Simulation summary

Hf3S5Te [P3m1, No. 156], shear strain of +1.5% between the [11-20] and [0001] directions / rev-vdW-DF2 / density of states within about 0.2 eV of the Fermi level 0.211 states/eV per atom / energy relative to the unstrained cell 0.184 meV/atom / shear stress 0.175 GPa
Rh2Ir3 [I4/mmm, No. 139] / PBEsol+SOC / density of states within about 0.2 eV of the Fermi level 1.092 states/eV per atom
Ti2SrCaO6 [I-42m, No. 121], at 4 gigapascals / PBEsol / volume 11.2 Å³ per atom
Sr2RhCdN [P4/mmm], -1% uniaxial strain along [001] / HSE06 / density of states within about 0.2 eV of the Fermi level 0.254 states/eV per atom
beryllium silicon nitride [Pmn21, No. 31] / r2SCAN / energy relative to the Pna21 order 138.9 meV/atom
Pt3Ti5 [P4/mmm, No. 123] / MACE-MPA-0 (machine-learned potential) (remark: doubtful: it relaxed to a cell whose proportions differ from the given one's by over 8%) / formation energy -0.75 eV per atom
Cs2Eu2AsSb [P4mm] / SevenNet-0 (machine-learned potential) (remark: doubtful: it relaxed to a cell whose proportions differ from the given one's by over 8%; without LO-TO splitting) / highest zone-center phonon frequency 125 cm⁻¹
Li2SrBaP2 [P-3m1, No. 164] / HSE06 / calculated smallest direct gap 1.854 eV
Mn2YbGe2 [I4/mmm, No. 139], -0.8% equibiaxial strain in (001) / LDA+SOC (remark: not the ground state; 4f moments left out) / density of states within about 0.2 eV of the Fermi level 0.725 states/eV per atom / largest spin moment on one atom 2.327 μB / largest orbital moment on one atom, in size 0.023 μB [lab value: Mn2YbGe2 (I4/mmm): ordered moment = 3.03 μB (for Mn, at 10 K, by neutron diffraction, on a powder)]
L12 lanthanum tristannide / HSE06 / density of states within about 0.4 eV of the Fermi level 0.466 states/eV per atom
GeSi4C5 [P3m1, No. 156], using the SnSi4C5 cell parameters / GFN1-xTB (tight binding) / calculated smallest direct gap 3.075 eV
Al2Au2Zn2Sr [R-3m, No. 166] / r2SCAN / bulk modulus 72 GPa
SnPb2CdS4 [C2/m, No. 12], using the MgPb2SnS4 cell parameters / HSE06 / calculated band gap 0.73 eV
lanthanum ferrite [R-3c, No. 167], ↑↑ spin arrangement / PBEsol+U (remark: doubtful) / volume 12.1 Å³ per atom [lab value: LaFeO3 (Pnma): volume = 12.10 Å³/atom (50 K, diffraction)]
Ba2GaO3Br [P4/nmm], on the lattice of Ba2InO3Br / PBEsol (remark: doubtful) / hole mass (harmonic mean over directions) 2.494 m_e
ScGeSbSe4 [R3m, No. 160] / rev-vdW-DF2 / volume 24.9 Å³ per atom
CuFe2Nb3 [P4/mmm, No. 123], using the Hf3Fe2Cu cell parameters / MS-PBEl / density of states within about 0.2 eV of the Fermi level 1.025 states/eV per atom / spin polarisation near the Fermi level 33.62 % / largest spin moment on one atom 1.653 μB
InFe4Ti [F-43m, No. 216], +2.4% (111) biaxial strain, out-of-plane dimension fixed / OFR2 (remark: doubtful) / net magnetic moment 1.11 μB per atom
wurtzite AlN [P63mc] / PBEsol / volume 10.5 Å³ per atom [lab value: volume = 10.43 Å³/atom (diffraction)]
Al2IrCo [I4/mmm, No. 139] / RPA@r2SCAN / formation energy -0.75 eV per atom
zirconium disulfide [P-6m2, No. 187] / HSE06+D3(BJ) / calculated band gap 0.91 eV [lab value: ZrS2 (P-3m1): band gap = 1.7 eV]
CrScO4 [I41/amd, No. 141], antiferromagnetic order between adjacent (001) planes / OFR2 (remark: doubtful: it includes the strain energy of another functional's geometry) / energy relative to the ferromagnetic start 35.98 meV per Cr atom
CoTi4Se8 [C2/m, No. 12] / PET-OMat-S (machine-learned potential) / lowest optical phonon at the zone centre (negative if imaginary) 104.6 cm⁻¹
Ca3SiO [Imma, No. 74], under uniaxial strain of +1% in the [010] direction / Hartree-Fock / calculated smallest direct gap 5.303 eV [lab value: unstrained Ca3SiO (Imma): band gap = 0.87 eV (powder, diffuse reflectance)]